Computed values

| Compound | Space group | Case | Functional | Mean atomic volume [Å³ per atom] | observed |
|---|---|---|---|---|---|
| tetragonal AlB2N2P | I-4m2, No. 119 | -2.4% isotropic strain within the (001) plane | DFT-PBE | 9.2 | - |
| D022 TiAl3 | - | +0.75% isotropic strain within the (001) plane | DFT (LDA) | 15.4 | - |
| rhombohedral Sr2PI | R-3m, No. 166 | - | DFT-PBEsol | 33.4 | - |
| AlB2-type ScB2 | P6/mmm, No. 191 | - | DFT-PBEsol | 9.8 | volume = 10.08 Å³/atom (diffraction) |
| trigonal Zr2NbCN2 | P3m1, No. 156 | - | DFT-r2SCAN | 11.9 | - |
| θ-TaN | P-6m2 | - | DFT-r2SCAN | 10.8 | volume = 10.78 Å³/atom (diffraction) |
| cubic LiLa3 | Pm-3m, No. 221 | - | DFT-PBEsol | 31.2 | - |
| tetragonal ordered Sr0.5Ca0.5 | P4/mmm, No. 123 | - | DFT (LDA) | 43.0 | - |